## rhombohedral Ba3NiO4 [R-3c]
Hartree-Fock results
maximum local spin moment: 1.880 μ_B

## monoclinic TiTa2Se4(010) slab [C2/m], film 8.5 angstroms in thickness
HISS results
maximum local spin moment: 1.579 μ_B

## cubic Mn4C [Pm-3m]
r2SCAN meta-GGA results
remark: doubtful: a reported test of magnetic order or of stability may not show what is said of it
maximum local spin moment: 4.003 μ_B

## rhombohedral InCrO2(11-20) slab [R-3m], film 6.0 angstroms in thickness
HSE06 hybrid DFT results
maximum local spin moment: 2.622 μ_B

## scandium aluminate perovskite, tantalum-for-aluminum substitution (Ta_Al), substitution level 1/8
WC results
remark: doubtful: differences from other cells or methods may come from unequal k-meshes, smearings or other settings
maximum local spin moment: 0.480 μ_B

## monoclinic SrMnBi2 [C2]
r2SCAN meta-GGA results
maximum local spin moment: 4.089 μ_B
expt.: SrMnBi2 (I4/mmm): ordered moment = 3.75 μB (for Mn, at 10 K, by neutron diffraction, on a single crystal)

## cubic CaMnF6(001) slab [Fm-3m], film 8.1 angstroms in thickness
PBEsol+U results
maximum local spin moment: 2.854 μ_B

## CaP2N4 [Cc], Mo substituting for P (site 2 of 2), 1 in 8
r2SCAN meta-GGA results
remark: doubtful: two programs disagree under PBEsol
maximum local spin moment: 0.467 μ_B

## La3CoGaS7 [P63]
r2SCAN meta-GGA results
maximum local spin moment: 2.471 μ_B

## MnAuO3 [P21/m], (100) surface, 4.4 Å film
DFT (PBEsol) results
remark: not the ground state
maximum local spin moment: 3.215 μ_B

## PaCl4 [I41/amd], (001) surface, 13.1 Å film
HSE06 hybrid DFT results
maximum local spin moment: 0.913 μ_B

## double perovskite In2MnNiO6(010) slab, film 5.3 angstroms in thickness
HSEsol results
remark: doubtful: the result may have an error that comes from the set-up or the analysis
maximum local spin moment: 2.700 μ_B